Crystal; Symmetry; Case; Theory; Remark; Result; experiment
TiSi3C4 (01-18) surface; R3m; -; r2SCAN; may be polar; surface energy γ 2.88 J m-2; -
Cd4Te3Se; Pmm2; -; the study of doping limits (r2SCAN+rVV10, against HSE06's band edges); -; "n-type Fermi-level pinning position below the conduction band edge -0.47 eV; p-type Fermi-level pinning energy above the valence-band maximum -0.21 eV"; -
Sc3Zn2AlN; Fd-3m; -; PBEsol; -; V/N 15.3 Å3/atom; -
BaSrSb; I4/mmm; (001) surface; r2SCAN+rVV10; -; surface energy γ 0.44 J m-2; -
Ta2Ir2GaSb; I-42d; -; r2SCAN+rVV10; -; V/N 18.7 Å3/atom; -
SrHfTeO6; P312; -; r2SCAN; -; "E_ST (electron) 0.52 eV; depth of the electron polaron state below the conduction band minimum 1.96 eV; electron self-trapping energy at a metal or metalloid site 0.52 eV"; -
MnO(SO4); C2/c; -; r2SCAN+U+rVV10; -; magnetic moment 0.00 Bohr magnetons per atom; -
ScPt4Al; Cmcm; -; r2SCAN; -; magnetic moment 0.00 Bohr magnetons per atom; -
Ba8Pd8O23; P-1; (110) surface, on: cation; r2SCAN; -; "CO adsorption energy at a metal or metalloid cation site -0.32 eV; H2O adsorption energy at a metal or metalloid cation site -1.00 eV; E_ads(CO) − E_ads(H2O) on a metal or metalloid ion 0.68 eV"; -
perovskite-type YRh3B; Pm-3m; neutral Y vacancy, Y-rich; r2SCAN; -; defect formation enthalpy ΔH_f 6.45 eV; -
Hf3NbSi6As2; C2/m; -; r2SCAN; -; heat of formation -0.63 eV atom⁻¹; -
BaZnO2; I-42d; -; r2SCAN; -; magnetic moment 0.00 Bohr magnetons per atom; -
NiV2MoO9; C2/m; -; r2SCAN+U+rVV10; -; V/N 11.5 Å3/atom; -
CaYO2; R-3m; -; r2SCAN; -; "theoretical density 4.87 g/cc; signed distance to the hull of all other phases (positive above) 132 meV/atom; atomisation energy per atom 6.06 eV atom⁻¹; N(E_F) 0.27 per eV per atom"; -
TlYTe2; R-3m; -; r2SCAN+rVV10; -; V/N 34.1 Å3/atom; -
MoHg6P13Te; P-3; -; r2SCAN+rVV10; -; V/N 21.3 Å3/atom; -
Sb2Te3; Pmma; -; r2SCAN+D4; -; "weighted surface energy of the Wulff shape 0.24 J m-2; dominant facet family's share of the equilibrium crystal shape (ECS) area 34 %; Wulff shape flatness 1.68; elongation of the equilibrium morphology 1.58; sphericity of the Wulff shape 0.84; formation energy ΔE_f for a 5 nm crystallite -0.024 eV atom⁻¹"; -
Sr6Ti2V3O16; I4/mmm; -; SCAN; the magnetic order is undecided; magnetic moment 0.11 Bohr magnetons per atom; -
RhPd3In3Ga; P4/nmm; (113) surface; r2SCAN; -; workfunction 4.49 eV; -
NiNb7V7AsO32; P1; -; r2SCAN+U; -; "theoretical density 5.40 g/cc; signed distance to the hull of all other phases (positive above) 48 meV/atom"; -
NiO; Fm-3m; -; r2SCAN; -; "orientationally averaged coefficient of linear thermal expansion α_L at room temperature from fully quasiharmonic r²SCAN calculations 10.2 ppm/K; percentage of the positive CTE contribution offset by negative-Grüneisen modes at room temperature (r2SCAN) 0.00 %"; linear thermal expansion coefficient = 9.98 10⁻⁶/K (298 K, provisionally recommended instantaneous coefficient)
La2RuN3; Immm; -; r2SCAN; -; magnetic moment 0.00 Bohr magnetons per atom; -
CsY4TaO9; P21/m; -; r2SCAN+rVV10; -; V/N 14.6 Å3/atom; -
SiTe2; I213; -; HSE06; -; calculated minimum direct energy gap 2.12 eV; -
hexagonal Sb2Te; P-3m1; -; r2SCAN+D4; -; calculated bandgap 0.00 eV; -
Gd3TiO5N (110) surface; Cmc21; -; r2SCAN; -; ionization potential 4.77 eV; -
MgBe3S4; Pmn21; -; a calculation of effective masses (r2SCAN on HSE06's structure, without spin-orbit coupling); -; "energy of the lowest opposite-spin conduction state above the conduction band minimum 0.00 eV; vertical energy gap from the conduction band edge to the next band up 0.60 eV; closest approach in energy of the top valence band to the next lower band around the VBM 0.00 eV; hole effective mass in the lightest direction 0.71 mₑ; hole effective mass in the heaviest direction 1.79 mₑ; abs(E_v↑ − E_v↓) 0.00 eV"; -
BiSb3Te3; R-3m; neutral Te vacancy; r2SCAN+rVV10; -; ΔM_tot per vacancy 0.00 μB; -
SbSI; P-3m1; -; r2SCAN+D4; -; heat of formation -0.28 eV atom⁻¹; SbSI (phase not stated): formation enthalpy = -25.4 kcal/mol (vapour pressure measurement)
Ni5Be6 (123) surface; Immm; spin polarisation off; r2SCAN; -; workfunction 5.00 eV; -
TiWFe2Os2Al2; I-42d; -; r2SCAN; -; "shear modulus 150 GPa; E-modulus 377 GPa"; -
Bi5TiSi5BO21; P1; -; B3LYP; -; "calculated minimum direct energy gap 4.30 eV; theoretical density 5.98 g/cc"; -